Within mBJ, wurtzite ZnS (external pressure of 2.5 GPa) is found to have a hole mass (harmonic mean over directions) of 0.661 m_e. Experimentally, ZnS (P63mc) at ambient pressure has a hole mass of 1.4 m_e (along c, top).
intermetallic TaAl (space group P4/mmm) was studied in optB88-vdW, where its volume equals 16.9 Å³/atom.
V2AlC MAX phase (space group P63/mmc) was studied in DFT-r2SCAN, where its phonon-limited resistivity at 300 K equals 19.5 μΩ cm. Experimentally, V2AlC (P63/mmc) has a resistivity of 26 μΩ cm (295 K).
CaPd2Ge2 (space group I4/mmm) was studied in DFT-PBE, where its density of states within about 0.2 eV of the Fermi level equals 0.528 states/eV per atom.
Within rSCAN, intermetallic InW (space group Pm-3m) is found to have a density of states within about 0.4 eV of the Fermi level of 0.898 states/eV per atom.
Within DFT-PBE, the hafnium tantalum carbide HfTaC2 (space group P4/mmm) (superlattice with a 1 + 1 repeat) is found to have a volume of 11.8 Å³/atom.
Within DFT (LDA), Hf2TiCN2 (space group P-3m1) is found to have a density of states within about 0.2 eV of the Fermi level of 0.326 states/eV per atom.
Within PET-MAD-S 1.6+D3(BJ) (machine-learned potential), rock-salt CaO (space group Fm-3m) (-1.5% uniaxial strain along [001]) is found to have a volume of 13.5 Å³/atom. When unstrained CaO (Fm-3m) is measured, the volume is 13.95 Å³/atom (298 K, diffraction).
Ga2AsN (space group P-4m2) was studied in PET-OMAD-S (machine-learned potential), where its bulk modulus equals 104 GPa.
wurtzite SiC (-2.4% [0001] uniaxial strain) was studied in DFT (LDA), where its energy relative to the unstrained cell equals 10.59 meV/atom and its uniaxial stress, positive in tension equals -14.11 GPa.
Within DFT-PBEsol, intermetallic TaCoNiAl (space group P4mm) (cell parameters taken from TaRuNiAl) is found to have a mean distance to the nearest neighbour of 2.570 Å and a mean distance from the Co site to its 14 nearest neighbours of 2.780 Å.
Within DFT-r2SCAN, InBNSb (space group R3m) (remark: without LO-TO splitting) is found to have a highest zone-center phonon frequency of 883 cm-1.
the sodium indium selenide NaInSe2 (space group R-3m) was studied in DFT-PBEsol, where its hole mass (harmonic mean over directions) equals 0.581 m_e, its shear modulus (Hill average) equals 25.14 GPa, its Young's modulus (Hill average) equals 62.88 GPa, its elastic constant C11 equals 88.32 GPa and its elastic constant C12 equals 29.76 GPa.
anti-CdCl2-type Cs2O (space group R-3m) (at 1.5 GPa) was studied in DFT-PBEsol, where its lattice constant a equals 4.035 Å, its lattice constant c equals 18.96 Å, its density equals 5.252 g/cm³, its mean distance to the nearest neighbour equals 2.780 Å, its shortest distance from Cs to its first shell of neighbours equals 2.780 Å and its longest distance from Cs to its first shell of neighbours equals 2.780 Å. Experimentally, Cs2O (anti-CdCl2 type, R-3m) at ambient pressure has a = 4.256, c = 18.99 Å (single crystal, single-crystal X-ray diffraction). Experimentally, Cs2O (hexagonal, R-3m) at ambient pressure has a density of 4.65 g/cm³ (298 K).
Within TASK, InGaN2 (space group P-4m2) is found to have a calculated smallest direct gap of 1.169 eV. As measured, In0.5Ga0.5N (alloy, wurtzite, P63mc) has a band gap of 1.75 eV (film, 295 K, optical absorption).
intermetallic Fe3Ag (space group Pm-3m) was studied in PW91 (remark: doubtful: it includes the strain energy of another functional's geometry), where its energy of mixing from Ag and Fe in the Fm-3m structure equals 211.8 meV/atom.